Calculated properties

With PBE+D3(BJ), we obtain for B7N8Sb (Cm) a V/N of 11.4 Å³/atom.
Calculations on Hf2N7Zr5 (C2/m) with PBEsol yield a V/N of 11.7 Å³/atom.
In the lab, unstrained SnO2 (P42/mnm) shows a volume of 11.92 Å³/atom (diffraction). Calculations on anatase-type tin dioxide ((100) biaxial strain, ε = -3%) with PBEsol yield a V/N of 13.2 Å³/atom.
When KCrF3 (I4/mcm) is measured, the volume is 14.69 Å³/atom (diffraction). With MACE-MPA-0 (machine-learned potential), we obtain for KCrF3 (I4/mcm) (remark: doubtful: it relaxed to a cell whose proportions differ from the given one's by over 8%) a V/N of 15.1 Å³/atom.